First-principles data

formula, symmetry, case, functional, remark, result, observed
monoclinic ordered Ge1.5Si1.5N4, C2, -, DFT-LDA, -, computed E_gap 3.17 eV, -
GeSi3, P3m1, -2.4% biaxial strain in the (0001) plane, DFT (PBEsol), -, computed E_gap 0.19 eV, -
hexagonal boron nitride, P-6m2, -, DFT (PBEsol), -, mass density 3.565 g/cm3; average nearest-neighbor distance ⟨dNN⟩ 1.799 angstrom; a 2.453 angstrom; unit-cell edge length c 2.218 angstrom; shortest B–X distance (X any atom) 1.799 angstrom, "BN (phase not stated): density 2.3 g/cm³ (ceramic, 298 K)"
VHfSe2Te2, -, atomically thin sheet, DFT (PBE), -, magnetization M 0.24 Bohr magnetons per atom, -
MnP-type SnPd, -, +0.5% (010) biaxial strain, RPBE, -, mean density of states in a window of roughly ±0.2 eV centred on EF 0.273 states/eV per atom; ΔE vs. the undeformed cell 0.312 meV/atom; avg. in-plane stress (+ = tension) 0.250 GPa, -
tetragonal Ba2TiPbO6 (barium titanium lead oxide), P4/mmm, -, PW91, doubtful: it includes the strain energy of another functional's geometry, formation enthalpy -2.55 eV atom⁻¹, -
tetragonal In3Au3N2Sb2, P4mm, at a pressure of 1 GPa, DFT (PBEsol), -, volume change -1.492 %, -
B31 nickel monosilicide, -, +1.6% (001) biaxial strain, DFT (PBE), -, mean density of states in a window of roughly ±0.2 eV centred on EF 0.269 states/eV per atom; ΔE vs. the undeformed cell 5.006 meV/atom; avg. in-plane stress (+ = tension) 4.146 GPa, -
tetragonal La2MnAlO6 (lanthanum manganese aluminum oxide), P4/mmm, at a pressure of 4 GPa, DFT (PBEsol), doubtful, near-EF spin polarization -54.70 %, -
tetragonal ordered Cd0.5Zn0.5F2, I4_1/a, -, DFT (PBE), -, formation enthalpy -2.22 eV atom⁻¹, -
Bi2GaSbTe6, -, "sheet, on the lattice of Bi2InSbTe6", MS2, -, mh* (harmonic average over directions) 0.735 m_0, -
rutile GeO2, P42/mnm, -, HSE06@PBE, -, computed E_gap 2.95 eV, "band gap 4.68 eV (rutile, 10 K, optical absorption)"
Al6TeS2Se3, -, sheet, r2SCAN meta-GGA, doubtful, CBM depth below vacuum 3.70 eV, -
monoclinic ordered Cd0.25Hg0.25Zn0.5S, Cm, -1.2% (010) biaxial strain, r2SCAN meta-GGA, -, a 14.72 angstrom; length of lattice vector b 4.019 angstrom; unit-cell edge length c 6.782 angstrom; mass density 5.332 g/cm3; average nearest-neighbor distance ⟨dNN⟩ 2.374 angstrom; shortest bond length from Hg to its first coordination sphere 2.505 angstrom, -
Al3SbAs2, P3m1, -, PBE0, -, computed smallest direct gap 2.008 eV, -
defect chalcopyrite zinc indium selenide, -, +1% (001) biaxial strain, DFT (PBEsol), -, avg. in-plane stress (+ = tension) 0.479 GPa, -